{"formula": "β′-MgAg", "case": "-1.5% uniaxial strain along [110]", "xc": "PBE+SOC", "D(E) averaged from about 0.2 eV below to about 0.2 eV above EF [states/eV per atom]": 0.282, "average band velocity magnitude at EF [10⁵ m/s]": 12.75, "E_strain [meV atom⁻¹]": 1.113, "σ (uniaxial, tension positive) [GPa]": -1.299}
{"formula": "WNbC2", "sg": "R-3m", "case": "on the lattice of CrNbC2", "xc": "r²SCAN", "D(E) averaged from about 0.2 eV below to about 0.2 eV above EF [states/eV per atom]": 0.385, "average band velocity magnitude at EF [10⁵ m/s]": 7.438}
{"formula": "AuCu", "sg": "P63/mmc", "xc": "vdW-DF", "D(E) averaged from about 0.2 eV below to about 0.2 eV above EF [states/eV per atom]": 0.247}
{"formula": "YAl2Si2", "sg": "P-3m1", "case": "+2.4% uniaxial strain along [1-100], other dimensions held", "xc": "LAK", "D(E) averaged from about 0.2 eV below to about 0.2 eV above EF [states/eV per atom]": 0.298}
{"formula": "ordered Ta0.5Nb0.5", "sg": "P4/nmm", "xc": "revPBE", "D(E) averaged from about 0.2 eV below to about 0.2 eV above EF [states/eV per atom]": 1.478}
{"formula": "shandite Co3Sn2S2", "case": "-3% biaxial strain in the (11-20) plane, other dimensions held", "xc": "GGA-PBEsol", "D(E) averaged from about 0.2 eV below to about 0.2 eV above EF [states/eV per atom]": 0.505, "spin polarization near the Fermi level [%]": 20.74, "maximum local spin moment [μ_B]": 0.294, "E_strain [meV atom⁻¹]": 28.53, "average in-plane stress (tensile positive) [GPa]": -10.68, "measured": "unstrained Co3Sn2S2 (rhombohedral shandite, R-3m): ordered moment = 0.3 μB (for Co, earlier transport measurements as cited)"}
{"formula": "YTi2Sn2Sb", "sg": "P4mm", "case": "at 2 GPa", "xc": "DFT-LDA", "D(E) averaged from about 0.2 eV below to about 0.2 eV above EF [states/eV per atom]": 0.912}
{"formula": "In2AlNSb2", "sg": "Cm", "xc": "GGA-PBEsol", "D(E) averaged from about 0.2 eV below to about 0.2 eV above EF [states/eV per atom]": 0.131}